With HSEsol, we obtain for CdSn$_2$Br$_6$ (P-31m, no. 162) a calculated minimum direct energy gap of 2.890 eV. Calculations on Al$_4$CuPtCaSr (C2, no. 5) (C2 ordering) with r2SCAN+SOC (remark: doubtful: it includes the strain energy of another functional's geometry) yield a ΔE$_f$ of -0.6 eV/atom. With PET-MAD-S 1.6+D3(BJ) (machine-learned potential), we obtain for alpha-arsenic telluride (ε_[001] = +1%, uniaxial) a strain energy of 0.224 meV/atom and a uniaxial tensile stress (negative in compression) of 0.241 GPa. With LDA (VWN), we obtain for MgCaSb$_2$ (I4/mmm, no. 139) a calculated VBM–CBM gap of 0.0 eV. With HSE06, we obtain for AlIn$_2$F$_6$ (C2/m, no. 12) (remark: doubtful: it includes the strain energy of another functional's geometry) a ΔE$_f$ of -2.8 eV/atom. Calculations on Ni$_7$Ta (P-6m2, no. 187) with HSE06 (remark: doubtful: a missing or small moment may come from starting with too little spin, or none) yield a lowest optical phonon frequency at Γ (imaginary shown as negative) of 103.0 1/cm. Calculations on sphalerite zinc selenide (relaxed from R3m) with r2SCAN yield a cell volume per atom of 23 Å³ per atom. Experiment gives it a volume of 22.55 Å³/atom (diffraction). Calculations on BaAgPO4 (I-4) with HSE06 yield an a of 5.790 Å, a lattice parameter c of 8.010 Å, a density ρ of 4.208 g cm⁻³ and an average nearest-neighbor distance ⟨d$_{NN}$⟩ of 1.806 Å. With PBEsol, we obtain for Al$_4$CoMn$_3$ (P4/mmm, no. 123) a cell volume per atom of 12 Å³ per atom. Calculations on HgNa$_4$P$_2$ (R-3m, no. 166) (ε_[0001] = -1.5%, uniaxial) with PBEsol yield a cell volume per atom of 26 Å³ per atom. As measured, unstrained HgNa4P2 (R-3m) has a volume of 26.32 Å³/atom (diffraction). With LDA, we obtain for C26H12Br4FeO2S12 (C2/c) a D(E) averaged from about 0.4 eV below to about 0.4 eV above E$_F$ of 0.105 states/eV per atom, a spin polarization ratio near the Fermi energy of -36.58 % and a maximum local spin moment of 3.576 μB. Calculations on C$_{27}$H$_{22}$N$_2$O (P-1, no. 2) (at p = 1 GPa) with HSE06+D3(BJ) yield a calculated minimum direct energy gap of 2.671 eV and a direction-averaged hole mass m$_h$ (harmonic mean) of 2.140 mₑ. Calculations on Co$_3$P$_2$O$_8$ (P-1, no. 2) with HSE06 (remark: doubtful: the cell isn't fully relaxed) yield a calculated VBM–CBM gap of 4.2 eV. With PBEsol, we obtain for LaZnGe (P63/mmc) a stiffness matrix element C33 of 114.1 GPa, a stiffness matrix element C44 of 59.42 GPa, a polycrystalline Poisson's ratio ν (Hill average) of 0.208, a longitudinal wave velocity of the polycrystalline aggregate of 4.777 km/s, a transverse elastic wave velocity in the polycrystal of 2.901 km/s and a θ$_D$ from elastic constants of 338.9 K. With r2SCAN, we obtain for MgRb$_2$Po$_2$ (Ibam, no. 72) a ΔE$_f$ of -1.1 eV/atom. With EAM (force field), we obtain for AlCu (Pm-3m, no. 221) a cell volume per atom of 11 Å³ per atom. When AlCu (C2/m) is measured, the volume is 14.03 Å³/atom (diffraction). Calculations on C$_2$HCl$_5$ (Pnma, no. 62) (ε_[001] = +1.6%, uniaxial) with HSE06+D3(BJ) yield a calculated VBM–CBM gap of 6.1 eV. Calculations on Co2WSi3 (P-4m2) (+1.6% biaxial strain in the (001) plane, other dimensions held) with PBEsol yield a strain energy of 9.980 meV/atom and a mean in-plane stress σ$_∥$ (positive = tensile) of 7.329 GPa. Calculations on tantalum(V) nitride (Cmcm, no. 63) (ε_[001] = +3%, uniaxial) with PBEsol yield a direction-averaged hole mass m$_h$ (harmonic mean) of 0.519 mₑ, a strain energy of 10.76 meV/atom and a uniaxial tensile stress (negative in compression) of 8.993 GPa. Calculations on Al$_5$Rh$_2$Ti (Cm, no. 8) with HSE06 yield a D(E) averaged from about 0.2 eV below to about 0.2 eV above E$_F$ of 0.375 states/eV per atom. Calculations on GaNi$_2$Co (P4/mmm, no. 123) with r2SCAN yield a ΔE$_f$ of -0.2 eV/atom. With PBEsol, we obtain for CsBH$_2$F$_2$ (P1, no. 1) an arithmetic mean of the Voigt and Reuss shear moduli of 5.80 GPa, a Young's modulus E in the Hill approximation of 15.19 GPa, a maximum zone-centre phonon frequency ω$_{max}$ of the modelled cell of 2356 1/cm, a relative energy vs. Imm2 ordering of -20.77 meV/atom, a polycrystalline Poisson's ratio ν (Hill average) of 0.309 and a longitudinal wave velocity of the polycrystalline aggregate of 2.656 km/s. Calculations on ordered Ga$_{0.75}$Al$_{0.25}$P$_{0.25}$As$_{0.75}$ (P3m1, no. 156) (+2% (10-10) biaxial strain) with SCAN+rVV10 yield a direction-averaged hole mass m$_h$ (harmonic mean) of 0.155 mₑ. Calculations on In$_3$PSb$_2$ (Cm, no. 8) (in the unit cell of In$_3$AsSb$_2$) with mBEEF yield a D(E) averaged from about 0.2 eV below to about 0.2 eV above E$_F$ of 0.409 states/eV per atom.